Simulation summary

Formula & Symmetry & System & measured & Theory & Average volume per atom [Å3/atom] \\
\hline
Li14MnFeO9 & P1, no. 1 & - & - & PBE+U & 9.6 \\
Hf2Ti3SiCN3 & Imm2, no. 44 & - & - & PET-MAD-S 1.6 (machine-learned potential) & 12.8 \\
S & P3121 & - & S (Fddd): volume = 25.76 Å³/atom (298 K, diffraction) & rSCAN & 26.6 \\
AgHgN & P-6m2, no. 187 & - & - & DFT-LDA & 17.8 \\
SnGe & P3m1, no. 156 & - & - & PET-OMat-S (machine-learned potential) & 30.2 \\
MgZn4O5 & P3m1, no. 156 & - & - & GGA-PBEsol & 11.9 \\
NaAu4Sb2 & R-3m & - & - & r²SCAN & 22.8 \\
marcasite-type OsSb2 & - & +2% uniaxial strain along [100] & unstrained OsSb2 (Pnnm): volume = 21.24 Å³/atom (298 K, diffraction) & PET-OMat-S (machine-learned potential) & 22.3 \\